tetragonal NaBrF (#139) by WC -> orientationally averaged effective hole mass (harmonic average) 1.132 mₑ
monoclinic In2BP2As (#8) by MACE-MPA-0 (machine-learned potential) -> lowest ω_opt(Γ) (< 0 if imaginary) 61.76 cm^-1
tetragonal Sr2CdPBi (#123) by PET-MAD-S 1.6 (machine-learned potential) -> heat of formation -0.78 eV per atom
orthorhombic Sb2GaPAs2 (#44) by MACE-MPA-0 (machine-learned potential) (remark: doubtful: it relaxed to a cell whose proportions differ from the given one's by over 8%; without LO-TO splitting) -> top zone-centre optical mode 288 cm^-1
tetragonal Mg2La2Sb2O (#139) by GGA-PBEsol -> lowest ω_opt(Γ) (< 0 if imaginary) 69.91 cm^-1
Heusler CrNi2Al by MGGAC -> density of states within about 0.4 eV of the Fermi energy 0.574 states/eV per atom, spin polarization near the Fermi level 8.06 %, highest spin magnetic moment among all atomic sites 3.280 Bohr magnetons
orthorhombic YLuAu6 (#25) by r2SCAN-L -> calculated band-gap energy 0.00 eV
tetragonal Co2PtFe4 (#107) by GGA-PBEsol -> magnetic moment 1.99 μB per atom
tetragonal MnZn2InN (#123) by MS-B86bl -> magnetic moment 0.68 μB per atom
orthorhombic Rb3SbO4 (#44) by HLE16 -> electron effective mass m* 0.78 mₑ
monoclinic Hf2Te3SCl4 (#8) by rev-vdW-DF2 -> heat of formation -1.28 eV per atom
cubic NiPt3Si8 (#221) by PET-OMAD-S (machine-learned potential) -> average volume per atom 15.2 Å³ per atom
monoclinic Co3Pt2Cu (#12), -2.25% biaxial strain parallel to (001) by optPBE-vdW -> magnetic moment 0.94 μB per atom
RhSb2 (P21/c), +1.2% uniaxial strain along [100] by r²SCAN -> maximum first-shell Sb–neighbour separation r_max 2.882 Å, average transverse strain -0.336 %
Nb4AgAlC2 (P-6m2) by r²SCAN -> theoretical density 7.401 g/cm3, average nearest-neighbor distance 2.359 Å, lattice parameter a 3.125 Å, c-axis length 14.08 Å, mean Ag-site bond distance (CN = 12) 3.051 Å
tetragonal TiPdHg2 (#123) by r²SCAN (remark: not the ground state) -> density of states within about 0.2 eV of the Fermi energy 0.776 states/eV per atom, spin polarization near the Fermi level 32.73 %, highest spin magnetic moment among all atomic sites 1.344 Bohr magnetons
tetragonal MgLa2 (#139), at p = 1.5 GPa by r²SCAN -> average volume per atom 31.7 Å³ per atom
cubic Mg2NiCd (#225) by HSE (remark: without LO-TO splitting) -> top zone-centre optical mode 258 cm^-1
cubic Mo3Sb (#223), +3% biaxial strain in (001), no Poisson relaxation by PET-MAD-S 1.6 (machine-learned potential) -> E_strain 45.40 meV/atom, mean in-plane stress (negative in compression) 14.16 GPa
rhombohedral Pd3Te8 (#148), uniaxial ε_[0001] = +2.4%, ε⊥ = 0 by AM05 -> density of states within about 0.4 eV of the Fermi energy 0.541 states/eV per atom
triclinic C20H16Br2 (#2), +1.6% biaxial strain parallel to (001) by r2SCAN+D3(BJ) -> average volume per atom 10.5 Å³ per atom [expt.: unstrained C20H16Br2 (P-1): volume = 10.60 Å³/atom (133 K, diffraction)]
TaPd (P4/nmm), +1% uniaxial strain along [100] by GGA-PBEsol -> density of states within about 0.2 eV of the Fermi energy 0.555 states/eV per atom, ⟨vF⟩ 4.437 10⁵ m/s, E_strain 0.579 meV/atom, σ (uniaxial, tension positive) 1.022 GPa
monoclinic C7Si5 (#6) by r²SCAN -> heat of formation 0.49 eV per atom
monoclinic RbSeO2F (#11) by HSE -> calculated minimum direct energy gap 4.888 eV
orthorhombic V4Ru8Ga3Si (#47), uniaxial ε_[010] = -3%, ε⊥ = 0 by r²SCAN -> density of states within about 0.4 eV of the Fermi energy 0.477 states/eV per atom, E_strain 17.57 meV/atom, σ (uniaxial, tension positive) -14.48 GPa
monoclinic La4PdPt3Si4 (#5), +2% biaxial strain parallel to (001) by r²SCAN -> average volume per atom 22.7 Å³ per atom
rhombohedral GaBiO (#166) by AM05 -> density of states within about 0.2 eV of the Fermi energy 0.301 states/eV per atom
AlB4N5 (I-4m2), -1.5% biaxial strain in the (100) plane, other dimensions held by GFN1-xTB (tight binding) (remark: doubtful) -> electron effective mass m* 2.15 mₑ
Hf3SSe2Te3 (P3m1), -1.6% biaxial strain in the (0001) plane by HSE -> calculated band-gap energy 0.00 eV
ZrMoCN (R3m), at 6 GPa by r²SCAN -> density of states within about 0.2 eV of the Fermi energy 0.355 states/eV per atom, ⟨vF⟩ 5.182 10⁵ m/s
trigonal V3Si5C8 (#156), in the Nb3Si5C8 lattice by PBEsol+DMFT -> largest paramagnetic-state d-shell local moment at long times 0.419 Bohr magnetons, max. d-shell μ_inst 1.749 Bohr magnetons, mass enhancement m*/m 1.320
tetragonal CaOsCoC2 (#119) by GGA-PBEsol -> heat of formation 0.06 eV per atom